When LaNiP (P6₃/mmc) is calculated with r²SCAN (remark: metallic, and in good metals electrons carry most of the heat), the Wiedemann–Franz electronic thermal conductivity at 300 K is 11 W m-1 K-1, the bulk modulus divided by modulus of rigidity is 2.33, the speed of longitudinal sound waves is 5.18 km/s, the shear sound velocity is 2.70 km/s, the Debye-averaged speed of sound is 3.02 km/s, the Debye temperature TD is 336 K and the minimum phonon thermal conductivity is 0.82 W m-1 K-1. When V (vanadium) (Im3̄m) is calculated with r²SCAN (remark: metallic, and in good metals electrons carry most of the heat), the Wiedemann–Franz electronic thermal conductivity at 300 K is 26 W m-1 K-1, the bulk modulus divided by modulus of rigidity is 6.46, the speed of longitudinal sound waves is 6.06 km/s, the shear sound velocity is 2.17 km/s, the Debye-averaged speed of sound is 2.46 km/s, the Debye temperature TD is 310 K and the minimum phonon thermal conductivity is 1.0 W m-1 K-1. When it is measured, the longitudinal speed of sound is 6.027 km/s (298 K, quasi-isotropic), the transverse speed of sound is 2.78 km/s (bcc) and the Debye temperature is 399 K (compiled low-temperature limit). When SrMgPdAg (R3m) is calculated with r²SCAN (remark: metallic, and in good metals electrons carry most of the heat), the Wiedemann–Franz electronic thermal conductivity at 300 K is 85 W m-1 K-1, the bulk modulus divided by modulus of rigidity is 1.91, the speed of longitudinal sound waves is 3.65 km/s, the shear sound velocity is 2.03 km/s, the Debye-averaged speed of sound is 2.26 km/s, the Debye temperature TD is 231 K and the minimum phonon thermal conductivity is 0.51 W m-1 K-1. We ran r²SCAN on SrPtGe₃ (I4mm) (remark: metallic, and in good metals electrons carry most of the heat) and found that its Wiedemann–Franz electronic thermal conductivity at 300 K is 34 W m-1 K-1, its bulk modulus divided by modulus of rigidity is 2.30, its speed of longitudinal sound waves is 4.18 km/s, its shear sound velocity is 2.19 km/s, its Debye-averaged speed of sound is 2.45 km/s, its Debye temperature TD is 266 K and its minimum phonon thermal conductivity is 0.63 W m-1 K-1. When it is measured, the Debye temperature is 271 K (polycrystal, calorimetric, low-temperature heat capacity). We ran r²SCAN on ScHfIrPd (F-43m) (remark: metallic, and in good metals electrons carry most of the heat) and found that its Wiedemann–Franz electronic thermal conductivity at 300 K is 31 W m-1 K-1, its bulk modulus divided by modulus of rigidity is 3.95, its speed of longitudinal sound waves is 4.30 km/s, its shear sound velocity is 1.87 km/s, its Debye-averaged speed of sound is 2.11 km/s, its Debye temperature TD is 242 K and its minimum phonon thermal conductivity is 0.66 W m-1 K-1. We ran r²SCAN on Hf8C3N2 (C2/m) (remark: metallic, and in good metals electrons carry most of the heat) and found that its Wiedemann–Franz electronic thermal conductivity at 300 K is 18 W m-1 K-1, its bulk modulus divided by modulus of rigidity is 1.73, its speed of longitudinal sound waves is 5.02 km/s, its shear sound velocity is 2.87 km/s, its Debye-averaged speed of sound is 3.19 km/s, its Debye temperature TD is 387 K and its minimum phonon thermal conductivity is 0.99 W m-1 K-1. We ran r²SCAN on ThPd₂Ge₂ (I4/mmm) (remark: metallic, and in good metals electrons carry most of the heat) and found that its Wiedemann–Franz electronic thermal conductivity at 300 K is 33 W m-1 K-1, its bulk modulus divided by modulus of rigidity is 2.86, its speed of longitudinal sound waves is 4.44 km/s, its shear sound velocity is 2.17 km/s, its Debye-averaged speed of sound is 2.44 km/s, its Debye temperature TD is 272 K and its minimum phonon thermal conductivity is 0.69 W m-1 K-1. When CsCu₄S₃ (P4/mmm) is calculated with r²SCAN (remark: metallic, and in good metals electrons carry most of the heat), the Wiedemann–Franz electronic thermal conductivity at 300 K is 7.3 W m-1 K-1, the bulk modulus divided by modulus of rigidity is 2.16, the speed of longitudinal sound waves is 3.92 km/s, the shear sound velocity is 2.10 km/s, the Debye-averaged speed of sound is 2.35 km/s, the Debye temperature TD is 262 K and the minimum phonon thermal conductivity is 0.64 W m-1 K-1. When SmMgPd (P6̄2m) is calculated with r²SCAN (remark: metallic, and in good metals electrons carry most of the heat), the Wiedemann–Franz electronic thermal conductivity at 300 K is 12 W m-1 K-1, the bulk modulus divided by modulus of rigidity is 3.52, the speed of longitudinal sound waves is 3.78 km/s, the shear sound velocity is 1.71 km/s, the Debye-averaged speed of sound is 1.93 km/s, the Debye temperature TD is 204 K and the minimum phonon thermal conductivity is 0.51 W m-1 K-1. When SrMgPd₂ (R3̄m) is calculated with r²SCAN (remark: metallic, and in good metals electrons carry most of the heat), the Wiedemann–Franz electronic thermal conductivity at 300 K is 71 W m-1 K-1, the bulk modulus divided by modulus of rigidity is 1.91, the speed of longitudinal sound waves is 3.70 km/s, the shear sound velocity is 2.05 km/s, the Debye-averaged speed of sound is 2.29 km/s, the Debye temperature TD is 239 K and the minimum phonon thermal conductivity is 0.53 W m-1 K-1. When HfTiPdCu (P4mm) is calculated with r²SCAN (remark: metallic, and in good metals electrons carry most of the heat), the Wiedemann–Franz electronic thermal conductivity at 300 K is 35 W m-1 K-1, the bulk modulus divided by modulus of rigidity is 2.25, the speed of longitudinal sound waves is 4.81 km/s, the shear sound velocity is 2.54 km/s, the Debye-averaged speed of sound is 2.84 km/s, the Debye temperature TD is 335 K and the minimum phonon thermal conductivity is 0.86 W m-1 K-1. We ran r²SCAN on Nb2GaC (R3m) (remark: metallic, and in good metals electrons carry most of the heat) and found that its Wiedemann–Franz electronic thermal conductivity at 300 K is 36 W m-1 K-1, its bulk modulus divided by modulus of rigidity is 1.64, its speed of longitudinal sound waves is 6.66 km/s, its shear sound velocity is 3.86 km/s, its Debye-averaged speed of sound is 4.29 km/s, its Debye temperature TD is 525 K and its minimum phonon thermal conductivity is 1.4 W m-1 K-1. We ran r²SCAN on Sc2ZrZn (P4/mmm) (remark: metallic, and in good metals electrons carry most of the heat) and found that its κe at 300 K (Wiedemann–Franz, PBEsol) is 11 W m-1 K-1, its bulk modulus divided by modulus of rigidity is 1.71, its speed of longitudinal sound waves is 5.25 km/s, its shear sound velocity is 3.01 km/s, its Debye-averaged speed of sound is 3.34 km/s, its Debye temperature TD is 359 K and its minimum phonon thermal conductivity is 0.82 W m-1 K-1. When Ni2TiSi (P63/mmc) is calculated with r²SCAN (remark: metallic, and in good metals electrons carry most of the heat), the Wiedemann–Franz electronic thermal conductivity at 300 K is 19 W m-1 K-1, the bulk modulus divided by modulus of rigidity is 1.92, the speed of longitudinal sound waves is 7.23 km/s, the shear sound velocity is 4.01 km/s, the Debye-averaged speed of sound is 4.47 km/s, the Debye temperature TD is 575 K and the minimum phonon thermal conductivity is 1.6 W m-1 K-1. We ran r²SCAN on ThRh2B2C (I4/mmm) (remark: metallic, and in good metals electrons carry most of the heat) and found that its Wiedemann–Franz electronic thermal conductivity at 300 K is 55 W m-1 K-1, its bulk modulus divided by modulus of rigidity is 3.20, its speed of longitudinal sound waves is 5.63 km/s, its shear sound velocity is 2.65 km/s, its Debye-averaged speed of sound is 2.98 km/s, its Debye temperature TD is 380 K and its minimum phonon thermal conductivity is 1.1 W m-1 K-1. We ran r²SCAN on Ni₂Ge (dinickel germanide) (P6̄2m) (remark: metallic, and in good metals electrons carry most of the heat) and found that its Wiedemann–Franz electronic thermal conductivity at 300 K is 43 W m-1 K-1, its bulk modulus divided by modulus of rigidity is 3.16, its speed of longitudinal sound waves is 5.35 km/s, its shear sound velocity is 2.53 km/s, its Debye-averaged speed of sound is 2.84 km/s, its Debye temperature TD is 373 K and its minimum phonon thermal conductivity is 1.1 W m-1 K-1. When Ti₆Ge₂Si (P6̄2m) is calculated with r²SCAN (remark: metallic, and in good metals electrons carry most of the heat), the κe at 300 K (Wiedemann–Franz, PBEsol) is 26 W m-1 K-1, the bulk modulus divided by modulus of rigidity is 1.70, the speed of longitudinal sound waves is 6.93 km/s, the shear sound velocity is 3.98 km/s, the Debye-averaged speed of sound is 4.42 km/s, the Debye temperature TD is 521 K and the minimum phonon thermal conductivity is 1.3 W m-1 K-1. When BaScSi (P4/nmm) is calculated with r²SCAN (remark: metallic, and in good metals electrons carry most of the heat), the Wiedemann–Franz electronic thermal conductivity at 300 K is 8.4 W m-1 K-1, the bulk modulus divided by modulus of rigidity is 2.04, the speed of longitudinal sound waves is 4.04 km/s, the shear sound velocity is 2.20 km/s, the Debye-averaged speed of sound is 2.45 km/s, the Debye temperature TD is 237 K and the minimum phonon thermal conductivity is 0.49 W m-1 K-1. We ran r²SCAN on Y₃Mg₂Sn (P3̄m1) (remark: metallic, and in good metals electrons carry most of the heat) and found that its Wiedemann–Franz electronic thermal conductivity at 300 K is 16 W m-1 K-1, its bulk modulus divided by modulus of rigidity is 1.76, its speed of longitudinal sound waves is 4.55 km/s, its shear sound velocity is 2.59 km/s, its Debye-averaged speed of sound is 2.88 km/s, its Debye temperature TD is 286 K and its minimum phonon thermal conductivity is 0.61 W m-1 K-1. We ran r²SCAN on CoSbTe (Pmn2₁) (remark: metallic, and in good metals electrons carry most of the heat) and found that its Wiedemann–Franz electronic thermal conductivity at 300 K is 27 W m-1 K-1, its bulk modulus divided by modulus of rigidity is 1.39, its speed of longitudinal sound waves is 4.90 km/s, its shear sound velocity is 2.97 km/s, its Debye-averaged speed of sound is 3.28 km/s, its Debye temperature TD is 355 K and its minimum phonon thermal conductivity is 0.79 W m-1 K-1. We ran r²SCAN on Hf₂GaAs₃ (P4̄m2) (remark: metallic, and in good metals electrons carry most of the heat) and found that its Wiedemann–Franz electronic thermal conductivity at 300 K is 25 W m-1 K-1, its bulk modulus divided by modulus of rigidity is 1.80, its speed of longitudinal sound waves is 4.62 km/s, its shear sound velocity is 2.61 km/s, its Debye-averaged speed of sound is 2.90 km/s, its Debye temperature TD is 327 K and its minimum phonon thermal conductivity is 0.78 W m-1 K-1. When YNi₂Al₃ (P6/mmm) is calculated with r²SCAN (remark: metallic, and in good metals electrons carry most of the heat), the Wiedemann–Franz electronic thermal conductivity at 300 K is 50 W m-1 K-1, the bulk modulus divided by modulus of rigidity is 1.57, the speed of longitudinal sound waves is 6.70 km/s, the shear sound velocity is 3.93 km/s, the Debye-averaged speed of sound is 4.36 km/s, the Debye temperature TD is 519 K and the minimum phonon thermal conductivity is 1.3 W m-1 K-1. When L12 NbRh₃ is calculated with r²SCAN (remark: metallic, and in good metals electrons carry most of the heat), the Wiedemann–Franz electronic thermal conductivity at 300 K is 86 W m-1 K-1, the bulk modulus divided by modulus of rigidity is 1.73, the speed of longitudinal sound waves is 6.49 km/s, the shear sound velocity is 3.71 km/s, the Debye-averaged speed of sound is 4.12 km/s, the Debye temperature TD is 504 K and the minimum phonon thermal conductivity is 1.3 W m-1 K-1. We ran r²SCAN on ordered Ta₀.₅Nb₀.₅Mo₂ (Cmmm) (remark: metallic, and in good metals electrons carry most of the heat) and found that its Wiedemann–Franz electronic thermal conductivity at 300 K is 170 W m-1 K-1, its bulk modulus divided by modulus of rigidity is 2.25, its speed of longitudinal sound waves is 5.94 km/s, its shear sound velocity is 3.14 km/s, its Debye-averaged speed of sound is 3.51 km/s, its Debye temperature TD is 412 K and its minimum phonon thermal conductivity is 1.1 W m-1 K-1. We ran r²SCAN on LaRhSi2 (Cmcm) (remark: metallic, and in good metals electrons carry most of the heat) and found that its Wiedemann–Franz electronic thermal conductivity at 300 K is 20 W m-1 K-1, its bulk modulus divided by modulus of rigidity is 2.35, its speed of longitudinal sound waves is 5.43 km/s, its shear sound velocity is 2.83 km/s, its Debye-averaged speed of sound is 3.17 km/s, its Debye temperature TD is 351 K and its minimum phonon thermal conductivity is 0.86 W m-1 K-1. When Y₂GaSi₂ (Immm) is calculated with r²SCAN (remark: metallic, and in good metals electrons carry most of the heat), the Wiedemann–Franz electronic thermal conductivity at 300 K is 27 W m-1 K-1, the bulk modulus divided by modulus of rigidity is 1.60, the speed of longitudinal sound waves is 5.63 km/s, the shear sound velocity is 3.29 km/s, the Debye-averaged speed of sound is 3.65 km/s, the Debye temperature TD is 397 K and the minimum phonon thermal conductivity is 0.91 W m-1 K-1. We ran r²SCAN on Cu7Ag (P4/mmm) (remark: metallic, and in good metals electrons carry most of the heat) and found that its Wiedemann–Franz electronic thermal conductivity at 300 K is 340 W m-1 K-1, its bulk modulus divided by modulus of rigidity is 3.05, its speed of longitudinal sound waves is 4.83 km/s, its shear sound velocity is 2.31 km/s, its Debye-averaged speed of sound is 2.60 km/s, its Debye temperature TD is 336 K and its minimum phonon thermal conductivity is 0.99 W m-1 K-1. When Sc2RuAg (P4/mmm) is calculated with r²SCAN (remark: metallic, and in good metals electrons carry most of the heat), the Wiedemann–Franz electronic thermal conductivity at 300 K is 63 W m-1 K-1, the bulk modulus divided by modulus of rigidity is 2.38, the speed of longitudinal sound waves is 4.94 km/s, the shear sound velocity is 2.56 km/s, the Debye-averaged speed of sound is 2.87 km/s, the Debye temperature TD is 325 K and the minimum phonon thermal conductivity is 0.81 W m-1 K-1. We ran r²SCAN on Tm₂Zn₁₇ (R3̄m) (remark: metallic, and in good metals electrons carry most of the heat) and found that its Wiedemann–Franz electronic thermal conductivity at 300 K is 43 W m-1 K-1, its bulk modulus divided by modulus of rigidity is 1.55, its speed of longitudinal sound waves is 4.67 km/s, its shear sound velocity is 2.75 km/s, its Debye-averaged speed of sound is 3.05 km/s, its Debye temperature TD is 366 K and its minimum phonon thermal conductivity is 0.92 W m-1 K-1. We ran r²SCAN on BaMg₂Ag₄ (I4/mmm) (remark: metallic, and in good metals electrons carry most of the heat) and found that its Wiedemann–Franz electronic thermal conductivity at 300 K is 39 W m-1 K-1, its bulk modulus divided by modulus of rigidity is 2.50, its speed of longitudinal sound waves is 3.50 km/s, its shear sound velocity is 1.79 km/s, its Debye-averaged speed of sound is 2.00 km/s, its Debye temperature TD is 212 K and its minimum phonon thermal conductivity is 0.50 W m-1 K-1. We ran r²SCAN on ordered Hf₀.₅Ti₀.₅C (R3̄m) (remark: metallic, and in good metals electrons carry most of the heat) and found that its Wiedemann–Franz electronic thermal conductivity at 300 K is 53 W m-1 K-1, its bulk modulus divided by modulus of rigidity is 1.32, its speed of longitudinal sound waves is 7.40 km/s, its shear sound velocity is 4.54 km/s, its Debye-averaged speed of sound is 5.01 km/s, its Debye temperature TD is 664 K and its minimum phonon thermal conductivity is 1.8 W m-1 K-1. We ran r²SCAN on MgIrZn (Imma) (remark: metallic, and in good metals electrons carry most of the heat) and found that its Wiedemann–Franz electronic thermal conductivity at 300 K is 38 W m-1 K-1, its bulk modulus divided by modulus of rigidity is 2.32, its speed of longitudinal sound waves is 4.71 km/s, its shear sound velocity is 2.47 km/s, its Debye-averaged speed of sound is 2.76 km/s, its Debye temperature TD is 329 K and its minimum phonon thermal conductivity is 0.86 W m-1 K-1.